DFT results

Zn2SbAs (Pca21), temperature: 600, bands: hse06, carriers: holes, doping: 19 | strained cells' stresses (r²SCAN+rVV10) | input longitudinal modulus for the AMSET calculation 119 GPa
Ga$_2$Ti$_3$V$_2$O$_{12}$ (C2/m) | r²SCAN+U | highest magnetic moment on any atom 1.51 Bohr magnetons | magnetization 0.00 T | FM stabilisation energy against the most favourable competing order -5 meV per magnetic atom
ordered SbTe$_{0.5}$S$_{2.5}$ (Cmcm) | DFT (r2SCAN) | offset of the first spectral maximum above the first inflection 1.5 eV
Re$_3$CoOs (Cmcm) | DFT (r2SCAN) | shear modulus of elasticity 190 GPa | Young's modulus E 483 GPa
Sn$_4$O$_3$F$_2$ (3$\bar{2}$$\bar{1}$2) (R3) | r²SCAN+rVV10 | surface energy per unit area 0.25 J m-2
FeSi2 (P4/mmm) | DFT (r2SCAN) | K$_0$ 197 GPa [measured: bulk modulus = 182 GPa (α)]
MgVO2 (P4mm) | r²SCAN+U | K$_0$ 177 GPa
CaGe (Cmcm) | DFT (PBEsol) | K$_0$ 51 GPa
BiMnHfO$_5$ (Pbam) | r²SCAN+U | computed lowest direct bandgap 2.15 eV | computed E$_{gap}$ with SO coupling 1.88 eV
Si$_3$P$_4$ (C2/m) | DFT (r2SCAN) | volume 23.4 A^3/atom
ordered Sc$_{0.5}$Al$_{0.5}$N (Pna2$_1$) | hybrid DFT (HSE06) | computed lowest direct bandgap 4.33 eV
Hg2Mo2O7 (P-1) | hybrid DFT (HSE06) | computed lowest direct bandgap 3.18 eV | computed E$_{gap}$ with SO coupling 3.07 eV
Cs2PdI2Cl4 (I4/mmm) | r²SCAN+rVV10 | volume 32.0 A^3/atom [measured: volume = 33.15 Å³/atom (diffraction)]
CaZrO$_2$ (P6$_3$/mmc) | hybrid DFT (HSE06) | computed lowest direct bandgap 1.36 eV
Bi$_4$CuSnIr$_7$Se$_{11}$ (R3), temperature: 600, bands: hse06, carriers: electrons, doping: 19 | AMSET without the carriers' screening of phonons (r²SCAN's bands fitted to HSE06's, with spin-orbit coupling) | thermoelectric power from AMSET for 10¹⁹ electrons/cm³ at 600 K -361 uV/K | (S²σ)_max (n-type, T = 600 K, AMSET) 11.4 μW/(cm K²) | maximum n-type power factor along the best axis at 600 K (AMSET) 12.1 μW/(cm K²) | n-type power factor anisotropy at 600 K (AMSET, best-axis peak over worst-axis value at the same doping) 1.1 | ZT at optimal n-type doping (T = 600 K, assumed κ$_L$) 0.49
LuAgP$_2$S$_6$ (P$\bar{3}$1c) | HSE06+D3 | computed energy band gap 3.27 eV
Ti2V3C5 (R-3m), spin-orbit: if heavy | isotropic Eliashberg theory in r²SCAN | T$_c$ (isotropic Migdal–Eliashberg) 15.9 K
YMgSeS (Cmcm) | DFT (r2SCAN) | volume 22.4 A^3/atom
T′-phase La$_2$CuO$_4$, temperature: 300, mass of: La, mass: 75.0 | Boltzmann equation in the hybrid HSE06, with La's mass set to 75 (remark: without scattering by spins, k-mesh untested) | κ$_{ph}$,b (300 K, HSE06 BTE, modified mass for one atomic species) 10.71 W/(m·K) | c-axis κ$_L$ at room temperature (HSE06, phonon BTE, one element's mass modified) 4.86 W/(m·K)
Ca$_4$TlPb$_3$ (Cmmm) | DFT (r2SCAN) | total magnetic moment per atom 0.00 μB/atom
Cu$_3$TaTe$_4$ (P$\bar{4}$3m), temperature: 900, bands: hse06, carriers: electrons, doping: 19 | phonons at Γ and the response to a field (r²SCAN) | static dielectric constant used in AMSET 8.8 | effective PO phonon energy ħω_PO 17 meV
KAuH$_3$ (112) (P4/mbm) | r²SCAN+rVV10 | surface energy per unit area 0.31 J m-2
PbU$_2$O$_2$ (I4/mmm) | DFT (r2SCAN) | crystal density 11.60 g/cm3 | ΔE vs. competing phases -53 meV per atom | E$_{coh}$ per atom 6.21 eV/atom | total DOS at the Fermi energy 0.28 per eV per atom
ScInO$_3$ (R$\bar{3}$) | hybrid DFT (HSE06) | total magnetic moment per atom 0.00 μB/atom
TiTaO$_4$ (Cmmm) | DFT (r2SCAN) (remark: the magnetic order is undecided) | total magnetic moment per atom 0.00 μB/atom
LaZnO$_2$F (Pnma) | hybrid DFT (HSE06) | volume 13.2 A^3/atom
KCdWTe2Cl3 (P3) | hybrid DFT (HSE06) | computed lowest direct bandgap 1.53 eV
AlBSe$_3$ (Cc) | r²SCAN+D4 | heat of formation -0.50 eV/atom
LuBO$_3$ (R$\bar{3}$c), temperature: 300, grain: 20 | Boltzmann equation in PET-MAD, on a structure that the potential relaxed and DFT didn't | MLIP-BTE fraction of phonon thermal conductivity arising from intermode tunneling at room temperature 4.00 % | 4-phonon scattering normalised by total scattering for heat-transporting modes at room temperature (phonon Boltzmann equation, MLFF) 6.0 % | mean free path above which phonons carry half of the heat at room temperature (Boltzmann transport, machine-learned potential) 29.4 nm | MLIP lattice thermal conductivity in the a direction at room temperature from the phonon BTE 6.85 W/(m·K) | phononic thermal conductivity κ$_{ph}$ parallel to the crystallographic b axis at room temperature from the BTE with a machine learning potential (MLP) 6.85 W/(m·K) | c-axis phonon thermal conductivity κ$_{ph}$ at room temperature (Boltzmann transport equation, MLFF) 7.91 W/(m·K)
C-type Lu$_2$Si$_2$O$_7$ | DFT (r2SCAN) | degree of cancellation of the positive thermal expansivity contribution by negative-γ phonon modes at room temperature (r2SCAN meta-GGA) 33 % | lowest linear thermal expansion coefficient in any direction at room temperature (r2SCAN) 0.2 10⁻⁶/K | maximum coefficient of linear thermal expansion in any direction at room temperature (r2SCAN) 3.0 10⁻⁶/K
CdZnTeBr$_2$ (Imm2) | hybrid DFT (HSE06) | computed lowest direct bandgap 2.29 eV
2H-CrS$_2$ (P6$_3$/mmc) | HSE06+D3 | total magnetic moment per atom 0.00 μB/atom